Calculated properties

hafnium tin oxide HfSn₃O₈ (P2, no. 3) by MACE-MPA-0 (machine-learned potential) -> V/N 12.4 Å3/atom
gold indium bismuth antimonide Au₆In₂BiSb₃ (Pm, no. 6) by DFT (PBEsol) -> V/N 23.0 Å3/atom
Mn-Ir compound MnIr₃ (P6₃/mmc, no. 194) by DFT (PBEsol) (remark: not the ground state) -> V/N 13.3 Å3/atom
ZrNbNO3 (P21) by hybrid DFT (HSE06) -> V/N 11.2 Å3/atom
OsOCl₂ (Immm, no. 71) by rev-vdW-DF2 -> V/N 18.4 Å3/atom
Ti₂Te₃Se₃ (Pm, no. 6) by r2SCAN+D3(BJ) -> V/N 24.3 Å3/atom
rubidium cobalt oxide RbCo₃O₆ (C2/m, no. 12) by DFT (PBEsol) -> V/N 13.3 Å3/atom
La₄N₂O₃ (C2/m, no. 12) by SevenNet-0+D3(BJ) (machine-learned potential) -> V/N 19.0 Å3/atom
cobalt zinc silicide Co₂ZnSi (Cmmm, no. 65) by HSE12 -> V/N 10.7 Å3/atom
Ag2Al (P2/m) by DFT (r2SCAN) -> V/N 16.5 Å3/atom
Hg₂Zn₃Se₂Te₃ (Cm, no. 8) by DFT (r2SCAN) -> V/N 28.8 Å3/atom
scandium zirconium titanium phosphide Sc₂Zr₃Ti₃P₄ (Pmm2, no. 25) by DFT (PBEsol) -> V/N 16.6 Å3/atom
barium tin osmium oxide BaSnOsO₆ (C2, no. 5) by SevenNet-0 (machine-learned potential) -> V/N 16.3 Å3/atom
β-cristobalite-type GeO2 (I-42d) by PET-OMAD-S (machine-learned potential) -> V/N 16.1 Å3/atom; vs expt.: GeO2 (P42/mnm): volume 9.26 Å³/atom (diffraction)
AgAl4 (I4/mmm) by EAM (force field) -> V/N 16.6 Å3/atom
Cd₂AgCu₃Ge₂S₂Te₆ (P1, no. 1) by DFT (r2SCAN) -> V/N 27.0 Å3/atom